Simulation summary

| formula | symmetry | method | cell volume per atom [Å^3/atom] | measured |
|---|---|---|---|---|
| Co₂Fe₂O₁₁Sr₅ | I4/mmm, tetragonal | r²SCAN+U | 13.3 | - |
| Al₃Lu₅O₁₂ | Ia-3d, cubic | hybrid DFT (HSE06) | 12.0 | - |
| Ba₃Nd₂SrZn₁₂ | Imm2, orthorhombic | DFT (r2SCAN) | 24.8 | - |
| As₄Bi₄Te₃ | R-3m, rhombohedral | r²SCAN+rVV10 | 29.5 | - |
| Ti5Nb4P | Cmcm | DFT (r2SCAN) | 16.9 | - |
| BeCuF₆Tl₂ | C2/c, monoclinic | DFT (r2SCAN) | 15.6 | - |
| InRhSn | F-43m, cubic | DFT (r2SCAN) | 21.0 | - |
| ClCr₂F₅ | Pmn2₁, orthorhombic | r²SCAN+U | 13.1 | - |
| Tl3Fe2Cl9 | P-3m1 | r²SCAN+U+rVV10 | 24.6 | - |
| antiperovskite InNPr₃ | - | DFT (PBE) | 26.4 | volume 25.14 Å³/atom (diffraction) |
| Cl₁₁Hg₅Tl | C2/m, monoclinic | DFT (PBE) | 32.6 | volume 27.67 Å³/atom (diffraction) |
| Br₃HfN₃Ti₂ | P2₁/m, monoclinic | DFT (PBE) | 22.3 | - |